First-principles data

[r2SCAN meta-GGA] Ca2SiO4 (Pc): calculated band-gap energy = 3.40 eV
[r2SCAN meta-GGA] YZr2Se (No. 129): calculated band-gap energy = 0.00 eV
[r2SCAN+U] V4SiO9 (No. 7): calculated band-gap energy = 0.68 eV
[r2SCAN meta-GGA] Sc3GaN4 (No. 65): calculated band-gap energy = 0.90 eV
[r2SCAN meta-GGA] Mn7W2N9 (No. 4): calculated band-gap energy = 0.32 eV
[r2SCAN meta-GGA] In6B (No. 2): calculated band-gap energy = 0.00 eV
[r2SCAN+U] Co2InAlO6 (No. 193): calculated band-gap energy = 2.02 eV
[HSE06 hybrid DFT] KLiO2 (No. 12): calculated band-gap energy = 4.46 eV
[r2SCAN+U] CuFeO2 (R3c): calculated band-gap energy = 1.66 eV; vs lab value: CuFeO2 (R-3m): band gap = 1.15 eV (optical)
[r2SCANh] Li5AlTc8N16 (No. 12): calculated band-gap energy = 0.66 eV
[r2SCAN meta-GGA] YRuVO6 (No. 2): calculated band-gap energy = 0.26 eV
[HSE06 with spin-orbit coupling] Na2HgSn (P63/mmc): calculated band-gap energy = 0.00 eV
[r2SCAN+U+rVV10] CoMoF7 (No. 4): calculated band-gap energy = 1.64 eV
[r2SCAN meta-GGA] Th5CdAlAs3 (Amm2): calculated band-gap energy = 0.00 eV
[r2SCAN meta-GGA] GeRuO3 (No. 164): calculated band-gap energy = 0.00 eV
[r2SCANh] VO2F (C2/m): calculated band-gap energy = 2.84 eV
[HSE06 hybrid DFT] MnAlO3 (No. 62): calculated band-gap energy = 3.36 eV
[r2SCAN+U] Cu2VO3 (No. 147): calculated band-gap energy = 0.00 eV
[r2SCAN+U+rVV10] MnB2O4 (No. 60): calculated band-gap energy = 4.04 eV
[HSE06 hybrid DFT] Li2BON (Pmmn): calculated band-gap energy = 4.91 eV
[r2SCAN meta-GGA] NaLiCuOF2 (No. 2): calculated band-gap energy = 0.32 eV
[r2SCAN meta-GGA] Zr6MnBi2 (P-62m): calculated band-gap energy = 0.00 eV
[r2SCAN meta-GGA] barium pernitride (No. 15): calculated band-gap energy = 0.00 eV
[HSE06 hybrid DFT] HgMn4Te4 (No. 129): calculated band-gap energy = 1.03 eV